Computed values

compound & symmetry & case & method & computed direct gap E$_{g}$,dir [eV] & measured \\
\hline
keatite (SiO2) & P43212 & (001) surface, 9.1 Å film & WC & 3.316 & bulk SiO2 (P42/mnm): optical gap = 8.75 eV (single crystal, 290 K, optical absorption threshold) \\
open-framework silicon (Si24) & - & (0 0 1) face, H-terminated 19.1 Å slab & AM05 & 0.560 & bulk Si (Cmcm): smallest direct gap = 1.51 eV (single crystal, optical absorption) \\
ordered Bi$_{2}$S$_{1.5}$Te$_{1.5}$ & Cm, No. 8 & two-dimensional (2D) nanosheet, 1 monolayer & optB86b-vdW & 1.238 & bulk Bi2S1.5Te1.5 (alloy, R-3m): band gap = 0.2 eV (ARPES at 10-80 K) \\
ordered Sn$_{0.5}$Ge$_{0.5}$O$_{2}$ (0 1 0) surface & P2$_{1}$/c, No. 14 & d$_{slab}$ = 7.5 Å & PBE0@PBE & 3.263 & - \\
indium gallium selenide (InGa$_{5}$Se$_{6}$) & Cm, No. 8 & - & HSE06@PBE & 1.527 & - \\
La$_{2}$GeBr$_{2}$ & R-3m, No. 166 & two-dimensional (2D) nanosheet, 3 monolayers & r2SCAN+rVV10 & 0.661 & - \\
ordered In$_{0.25}$Al$_{0.75}$N & P3m1, No. 156 & - & HSEsol & 2.559 & - \\
chalcopyrite silver gallium sulfide & - & - & PBE0@PBE & 2.620 & band gap = 2.76 eV (298 K) \\
ordered Cs$_{0.5}$Rb$_{0.5}$H & R-3m, No. 166 & - & PBE & 2.543 & - \\
chalcopyrite magnesium silicon arsenide (1 1 0) surface & I-42d, No. 122 & d$_{slab}$ = 4.2 Å & PBE & 1.235 & bulk MgSiAs2 (I-42d): band gap = 1.83 eV \\
hexagonal-diamond germanium (11-20) surface & - & H-terminated 16.2 Å slab & PBE & 0.538 & - \\
3R-MoSe2 & R3m & sheet, 2 layers & TPSS & 1.492 & bulk MoSe2 (P63/mmc): smallest direct gap = 1.57 eV (300 K, A exciton transition energy, exciton binding not added) \\